Simulation summary

Formula  Space group  System  Functional  Remark  Calculated band gap [eV]  measured
NbTi3O8  C2/m  -1.2% biaxial strain in the (001) plane  LAK  -  0.00  -
ordered Si$_{0.625}$Ge$_{0.375}$  P$\bar{4}$3m  ε$_{biax}$ = -1.2% in the (111) plane  PBE0@PBE  -  1.56  -
ordered GaAs$_{0.2}$Sb$_{0.8}$  R3m  -  PBEsol  -  0.00  GaAs0.2Sb0.8 (alloy, F-43m): band gap = 0.68 eV (polycrystal, 300 K, optical)
PbSi$_{3}$C$_{4}$  P3m1  uniaxial strain ∥ [11$\bar{2}$0]: +1.5%, transverse dimensions constant  GLLB-SC  -  0.77  -
4H-SiC  -  ε_[1$\bar{1}$00] = +0.8%, uniaxial  GFN1-xTB (tight binding)  -  2.39  unstrained SiC (4H, P63mc): band gap = 3.2 eV (298 K)
WZ InAs  -  -  HSE06+D3(BJ)  -  0.51  InAs (wurtzite, P63mc): band gap = 0.48 eV (nanostructure, 10 K, polarized photocurrent spectroscopy)
h-ScN  -  ε_[0001] = -3%, uniaxial  PBEsol0  -  2.04  unstrained ScN (Fm-3m): band gap = 0.9 eV
TlMo$_{3}$Te$_{3}$  P6$_{3}$/m  ε$_{biax}$ = -1.5% in the (10$\bar{1}$0) plane  HSE06  -  0.00  -
WMoS3Se  P3m1  -  PBE+D3(BJ)  -  0.71  -
Ge2SbScS5  P3m1  -  HSE06  -  1.07  -
ordered Sc$_{0.5}$In$_{0.5}$N  P3m1  -  HSEsol  -  2.21  -
Zn$_{4}$ScNaN$_{4}$  P2/m  -  HSE06  -  2.09  -
Ga$_{2}$ZnS$_{4}$  P$\bar{4}$2m  -  PBEsol+D3  -  2.15  -
ZnNi$_{3}$B  Pm$\bar{3}$m  -  rSCAN  -  0.00  -
In3PAs2  I-4m2  +3% biaxial strain in the (001) plane, other dimensions held  r2SCAN  -  0.00  unstrained In3PAs2 (alloy, F-43m): band gap = 0.7 eV (0 K, transmission edge and photoluminescence)
ordered In$_{0.5}$Ga$_{0.5}$S  P$\bar{6}$m2  cell parameters taken from InGaSe$_{2}$  r2SCAN+D4  -  0.88  -
InGaO$_{3}$  R3  -  LAK  -  2.56  InGaO3 (β-Ga2O3 type, C2/m): band gap = 3.3 eV (approximate)
PtSnSe$_{4}$  -  nanosheet  LDA  -  0.75  -
ordered GaTe$_{0.5}$Se$_{0.5}$  R3m  pressurized to 3 GPa  PBEsol+D3  -  0.00  GaTe0.5Se0.5 (alloy, monoclinic, C2/m): band gap = 1.8 eV (nanostructure, photoluminescence)
CrCoNi2B4  Pm  +0.75% biaxial strain in the (001) plane  PBE  -  0.00  -
ordered Cd$_{0.5}$Zn$_{0.5}$O  R3m  -  r2SCAN+rVV10  -  0.28  -
Zn$_{3}$CdS$_{2}$Se$_{2}$  P3m1  pressurized to 2 GPa  HSE06+D3(BJ)-ATM  -  1.82  -
AlGa$_{3}$In$_{2}$As$_{6}$  P1  -  LDA  doubtful: the gap is so narrow that the bands may be crossed or inverted  0.07  -
TiSi$_{3}$O$_{8}$  Cmmm  (100)-plane biaxial strain: -2.4%, cell clamped out of plane  LDA  -  1.77  -
tetragonal K2SnCl6  P4/mnc  +1.5% uniaxial strain along [001]  PBE0@PBE  -  4.89  -
Cd4HgTe5  I-4  +2% biaxial strain in the (001) plane  PBE+D3(BJ)  -  0.32  unstrained Cd4HgTe5 (alloy, F-43m): band gap = 1.05 eV (300 K, optical transmission)
CuAu-ordered GaAs$_{0.5}$Sb$_{0.5}$  -  -  r2SCAN  -  0.23  GaAs0.5Sb0.5 (alloy, F-43m): band gap = 0.81 eV
InNi$_{2}$La$_{2}$  P4/mbm  +2.25% [100]/[001] shear strain  LDA  -  0.00  unstrained InNi2La2 (P4/mbm): band gap = 0 eV (a metal, no gap)
NbP  I4$_{1}$md  pressurized to 2 GPa  r2SCAN  -  0.00  NbP (non-centrosymmetric tetragonal, I41md) at ambient pressure: band gap = 0 eV (metallic, no gap)
WMoSe6  Amm2  -  rev-vdW-DF2  -  0.00  -
PtSnS$_{4}$  P$\bar{3}$m1  ε$_{biax}$ = -1% in the (0001) plane  HSE06  -  1.43  -
ordered Zr$_{0.75}$Ti$_{0.25}$Se$_{2}$  Pmm2  -  HSEsol  -  0.92  -